| Formula | Space group | System | Theory | Remark | Result | experimental value |
|---|---|---|---|---|---|---|
| CaS2 | I4/mcm | - | PBEsol on HSE06 bands+SOC | - | isotropically averaged electron mobility μ_e at 300 K 26.45 cm²/(V s); electron mobility perpendicular to the c axis at 300 K 35.22 cm²/(V s); electron mobility (∥ c, 300 K) 8.913 cm²/(V s); directionally averaged hole mobility at 300 K 65.50 cm²/(V s); basal-plane μ_p at 300 K 86.24 cm²/(V s); hole mobility along the c axis at 300 K 24.02 cm²/(V s) | - |
| Al2PSb | R3m | -1.2% biaxial strain in the (0001) plane | PBEsol on HSE06 bands+SOC | - | isotropically averaged electron mobility μ_e at 300 K 370.3 cm²/(V s); mean μ_e in the strained plane at 300 K 360.3 cm²/(V s) | - |
| AlB3P4 | Cm | +1.6% biaxial strain in the (010) plane | PBEsol on HSE06 bands+SOC | - | isotropically averaged electron mobility μ_e at 300 K 483.6 cm²/(V s); mean μ_e in the strained plane at 300 K 534.4 cm²/(V s); electron mobility perpendicular to the strained plane at 300 K 382.0 cm²/(V s) | - |
| cooperite (platinum(II) sulfide) | - | - | PBEsol on HSE06 bands+SOC | - | isotropically averaged electron mobility μ_e at 300 K 388.9 cm²/(V s); electron mobility perpendicular to the c axis at 300 K 265.7 cm²/(V s); electron mobility (∥ c, 300 K) 635.4 cm²/(V s) | - |
| InAuS2 | R-3m | - | PBEsol on HSE06 bands+SOC | - | isotropically averaged electron mobility μ_e at 300 K 291.3 cm²/(V s); electron mobility perpendicular to the c axis at 300 K 213.5 cm²/(V s); electron mobility (∥ c, 300 K) 446.8 cm²/(V s); μ_n (∥ stress, 300 K) 446.8 cm²/(V s); average electron mobility perpendicular to the stress at 300 K 213.5 cm²/(V s); directionally averaged hole mobility at 300 K 30.07 cm²/(V s) | - |
| AlBN2 | Pm | +0.75% biaxial strain in the (100) plane | PBEsol on HSE06 bands+SOC | - | isotropically averaged electron mobility μ_e at 300 K 135.4 cm²/(V s); mean μ_e in the strained plane at 300 K 158.4 cm²/(V s) | - |
| B2NP | P-4m2 | +2% uniaxial strain along [001] | PBEsol on HSE06 bands+SOC | doubtful | isotropically averaged electron mobility μ_e at 300 K 695.0 cm²/(V s); μ_n (∥ stress, 300 K) 386.4 cm²/(V s); average electron mobility perpendicular to the stress at 300 K 849.3 cm²/(V s); directionally averaged hole mobility at 300 K 457.7 cm²/(V s); hole mobility along the stress direction at 300 K 440.3 cm²/(V s); average hole mobility perpendicular to the stress at 300 K 466.4 cm²/(V s) | - |
| 2H-SiC | P63mc | -3% uniaxial strain along [0001] | PBEsol on HSE06 bands+SOC | - | isotropically averaged electron mobility μ_e at 300 K 1508 cm²/(V s); μ_n (∥ stress, 300 K) 1764 cm²/(V s); average electron mobility perpendicular to the stress at 300 K 1380 cm²/(V s); hole mobility along the stress direction at 300 K 950.8 cm²/(V s) | SiC (4H, P63mc): electron mobility 1000 cm²/(V s) (298 K, undoped), hole mobility 0.012 m²/(V s) (300 K, undoped) |
| gallium(III) sulfide | Imm2 | +1% biaxial strain in the (001) plane | PBEsol on HSE06 bands+SOC | - | isotropically averaged electron mobility μ_e at 300 K 218.3 cm²/(V s); mean μ_e in the strained plane at 300 K 214.3 cm²/(V s); electron mobility perpendicular to the strained plane at 300 K 226.4 cm²/(V s); directionally averaged hole mobility at 300 K 11.64 cm²/(V s); mean in-plane hole mobility at 300 K (plane of strain) 14.21 cm²/(V s); hole mobility μ_⊥ at 300 K (perpendicular to the strain plane) 6.495 cm²/(V s) | unstrained Ga2S3 (β, hexagonal, P63mc): electron mobility 28 cm²/(V s) |
| 2H-molybdenum ditelluride | - | +0.5% uniaxial strain along [11-20] | PBEsol on HSE06 bands+SOC | doubtful | isotropically averaged electron mobility μ_e at 300 K 142.2 cm²/(V s) | - |
| InGa2N3 | P3m1 | +1.2% biaxial strain in the (0001) plane | PBEsol on HSE06 bands+SOC | - | isotropically averaged electron mobility μ_e at 300 K 2418 cm²/(V s); mean μ_e in the strained plane at 300 K 2351 cm²/(V s); electron mobility perpendicular to the strained plane at 300 K 2552 cm²/(V s); directionally averaged hole mobility at 300 K 54.55 cm²/(V s); mean in-plane hole mobility at 300 K (plane of strain) 74.25 cm²/(V s); hole mobility μ_⊥ at 300 K (perpendicular to the strain plane) 15.15 cm²/(V s) | InGa2N3 (alloy, P63mc): electron mobility 65 cm²/(V s) (film, doped, 300 nm, 1.7e+19 carriers per cm³, along c, 295 K, Hall mobility, mid-infrared optical Hall effect) |
| Mg3SrS4 | Cmmm | - | PBEsol on HSE06 bands+SOC | - | isotropically averaged electron mobility μ_e at 300 K 84.89 cm²/(V s) | - |
| luzonite-type AlGa3As4 | - | - | PBEsol on HSE06 bands+SOC | - | isotropically averaged electron mobility μ_e at 300 K 5284 cm²/(V s); directionally averaged hole mobility at 300 K 322.1 cm²/(V s) | - |
| ZnMgO2 | R3m | at 6 GPa | PBEsol on HSE06 bands+SOC | doubtful | isotropically averaged electron mobility μ_e at 300 K 201.8 cm²/(V s); electron mobility perpendicular to the c axis at 300 K 202.8 cm²/(V s); electron mobility (∥ c, 300 K) 199.8 cm²/(V s) | - |
| TiHf2GeC4 | P3m1 | - | PBEsol on HSE06 bands+SOC | - | isotropically averaged electron mobility μ_e at 300 K 267.8 cm²/(V s); electron mobility perpendicular to the c axis at 300 K 229.0 cm²/(V s); electron mobility (∥ c, 300 K) 345.4 cm²/(V s) | - |
| MgCdSTe | R3m | +2% biaxial strain in the (0001) plane | PBEsol on HSE06 bands+SOC | doubtful | isotropically averaged electron mobility μ_e at 300 K 330.7 cm²/(V s); mean μ_e in the strained plane at 300 K 321.6 cm²/(V s); electron mobility perpendicular to the strained plane at 300 K 348.8 cm²/(V s); directionally averaged hole mobility at 300 K 83.58 cm²/(V s); mean in-plane hole mobility at 300 K (plane of strain) 121.2 cm²/(V s); hole mobility μ_⊥ at 300 K (perpendicular to the strain plane) 8.240 cm²/(V s) | - |
| InScN2 | P4/nmm | -1.5% biaxial strain in the (001) plane | PBEsol on HSE06 bands+SOC | doubtful | isotropically averaged electron mobility μ_e at 300 K 262.0 cm²/(V s); mean μ_e in the strained plane at 300 K 393.0 cm²/(V s); directionally averaged hole mobility at 300 K 113.4 cm²/(V s); mean in-plane hole mobility at 300 K (plane of strain) 170.0 cm²/(V s) | - |
| AgZn2BO4 | I-42m | - | PBEsol on HSE06 bands+SOC | - | isotropically averaged electron mobility μ_e at 300 K 158.6 cm²/(V s); electron mobility perpendicular to the c axis at 300 K 168.0 cm²/(V s); electron mobility (∥ c, 300 K) 139.8 cm²/(V s) | - |
| Ca2SeTe | P-6m2 | - | PBEsol on HSE06 bands+SOC | - | isotropically averaged electron mobility μ_e at 300 K 35.59 cm²/(V s); electron mobility perpendicular to the c axis at 300 K 29.11 cm²/(V s); electron mobility (∥ c, 300 K) 48.56 cm²/(V s); directionally averaged hole mobility at 300 K 42.38 cm²/(V s); basal-plane μ_p at 300 K 28.12 cm²/(V s); hole mobility along the c axis at 300 K 70.91 cm²/(V s) | - |
| InCdPS | R3m | -1.2% uniaxial strain along [0001] | PBEsol on HSE06 bands+SOC | - | isotropically averaged electron mobility μ_e at 300 K 1224 cm²/(V s); μ_n (∥ stress, 300 K) 1154 cm²/(V s); average electron mobility perpendicular to the stress at 300 K 1260 cm²/(V s); directionally averaged hole mobility at 300 K 100.1 cm²/(V s); hole mobility along the stress direction at 300 K 29.94 cm²/(V s); average hole mobility perpendicular to the stress at 300 K 135.2 cm²/(V s) | - |
| boron phosphide | R-3m | - | PBEsol on HSE06 bands+SOC | - | isotropically averaged electron mobility μ_e at 300 K 520.0 cm²/(V s); electron mobility perpendicular to the c axis at 300 K 432.6 cm²/(V s); electron mobility (∥ c, 300 K) 694.9 cm²/(V s) | BP (F-43m): electron mobility 40 cm²/(V s) (300 K), electron mobility 120 cm²/(V s) (300 K, drift mobility, purest material) |
| Na2CsSb | R3m | - | PBEsol on HSE06 bands+SOC | - | isotropically averaged electron mobility μ_e at 300 K 326.0 cm²/(V s); electron mobility perpendicular to the c axis at 300 K 339.8 cm²/(V s); electron mobility (∥ c, 300 K) 298.4 cm²/(V s); directionally averaged hole mobility at 300 K 29.78 cm²/(V s); basal-plane μ_p at 300 K 41.99 cm²/(V s); hole mobility along the c axis at 300 K 5.351 cm²/(V s) | - |
| AlGaAsSb | P3m1 | -1.2% biaxial strain in the (0001) plane | PBEsol on HSE06 bands+SOC | - | isotropically averaged electron mobility μ_e at 300 K 1067 cm²/(V s); mean μ_e in the strained plane at 300 K 1119 cm²/(V s); electron mobility perpendicular to the strained plane at 300 K 961.9 cm²/(V s); directionally averaged hole mobility at 300 K 1386 cm²/(V s); mean in-plane hole mobility at 300 K (plane of strain) 1930 cm²/(V s); hole mobility μ_⊥ at 300 K (perpendicular to the strain plane) 298.9 cm²/(V s) | - |
| beta-beryllium oxide | - | +0.5% uniaxial strain along [001] | PBEsol on HSE06 bands+SOC | - | isotropically averaged electron mobility μ_e at 300 K 431.2 cm²/(V s); μ_n (∥ stress, 300 K) 485.6 cm²/(V s); average electron mobility perpendicular to the stress at 300 K 404.0 cm²/(V s) | - |